Computed values

Calculations on TiSSe (No. 156) with PBE+D3(BJ) yield a lowest zone-center optical phonon frequency (negative if imaginary) of 133.9 cm-1. Calculations on Hf2LaKO6 (No. 225) with HSE06@PBE (remark: doubtful) yield a calculated smallest direct gap of 6.327 eV. With DFT (r2SCAN), we obtain for Li4Cu3FeF12 (P-1) a magnetic moment per atom of 0.35 μ_B/atom. Calculations on ZrPbO3 (No. 221) with DFT (LDA) (remark: doubtful) yield a ⟨dNN⟩ of 2.224 Å. Calculations on FePt (No. 221) (on the lattice of CoFe) with DFT-PBEsol yield a DOS near EF (about ±0.2 eV) of 1.314 states/eV per atom, a ⟨vF⟩ of 4.132 10⁵ m/s, a spin polarization near the Fermi level of -34.39 %, an elastic constant C11 of 338.6 GPa, an elastic constant C12 of 579.6 GPa and an elastic constant C44 of 262.3 GPa. Calculations on GaInO3 (No. 161) with SevenNet-l3i5 (machine-learned potential) (remark: without LO-TO splitting) yield a top zone-centre optical mode of 604 cm-1. With DFT (r2SCAN), we obtain for AlGa5N6 (No. 146) a mean atomic volume of 11.2 Å3/atom. With EAM (force field), we obtain for MoW (No. 65) (+0.5% uniaxial strain along [001]) a mean atomic volume of 15.9 Å3/atom. With DFT (LDA), we obtain for h-BN (-0.8% uniaxial strain along [11-20]) an electron effective mass of 0.45 m₀. With DFT-PBE, we obtain for hexagonal close-packed Mo a DOS near EF (about ±0.2 eV) of 1.320 states/eV per atom and a ⟨vF⟩ of 5.089 10⁵ m/s. With DFT-PBEsol, we obtain for WC-type VN (No. 187) (+2% uniaxial strain along [1-100]) an average strain perpendicular to the loading direction of -0.376 %. With PBE+D4, we obtain for sphalerite-type CdSe (+1.5% biaxial strain in the (111) plane) a calculated bandgap energy of 0.45 eV. In the lab, unstrained CdSe (zincblende, F-43m) shows a band gap of 1.67 eV. Calculations on In3PAs2 (P3m1) with DFT (r2SCAN) yield a calculated bandgap energy of 0.33 eV. In the lab, In3PAs2 (alloy, F-43m) shows a band gap of 0.7 eV (0 K, transmission edge and photoluminescence). Calculations on Ni2Pd (No. 71) with SevenNet-l3i5 (machine-learned potential) yield a ΔEf of 0.03 eV atom⁻¹. With PET-MAD-S 1.6 (machine-learned potential), we obtain for Sn3Ge3N8 (No. 146) (remark: without LO-TO splitting) a top zone-centre optical mode of 813 cm-1. Calculations on NiRuHf2Si2 (No. 166) (at 3 GPa) with DFT (LDA) yield a volumetric strain of -1.820 %. Calculations on MnCa3O4 (No. 12) (+1% biaxial strain in the (010) plane) with DFT-PBEsol yield a longest center-to-vertex distance in the O coordination polyhedron of 2.415 Å and a strain perpendicular to the (010) plane of -0.674 %. With DFT (LDA), we obtain for Mg2AsBr (No. 160) an elastic constant C44 of 7.41 GPa, a polycrystalline Poisson's ratio ν (Hill average) of 0.361, a polycrystalline P-wave velocity of 3.740 km/s, a vt (polycrystal) of 1.746 km/s and a θD from elastic constants of 193.4 K. With DFT-PBEsol, we obtain for RhGe (Pnma) (+1.6% uniaxial strain along [100]) a calculated bandgap energy of 0.00 eV. As measured, unstrained RhGe (B31 (MnP type), Pnma) has a band gap of 0 eV (a metal, no gap). With MS2, we obtain for ZrSi2O6 (C222) (-2.4% biaxial strain in the (001) plane) a calculated smallest direct gap of 5.468 eV. With DFT-PBEsol, we obtain for Ni4CaSrAs4 (No. 12) a mean atomic volume of 16.6 Å3/atom. With DFT (r2SCAN), we obtain for PbLa2 (No. 194) a ΔEf of -0.61 eV atom⁻¹. Calculations on GeSi5N8 (Pm) (+1.6% biaxial strain in the (001) plane, other dimensions held) with PET-OMat-S (machine-learned potential) yield a strain energy Es of 8.807 meV atom⁻¹ and an average in-plane normal stress (+ tensile, − compressive) of 7.813 GPa. With LDA (VWN), we obtain for W2TaSi6 (No. 12) a calculated bandgap energy of 0.00 eV.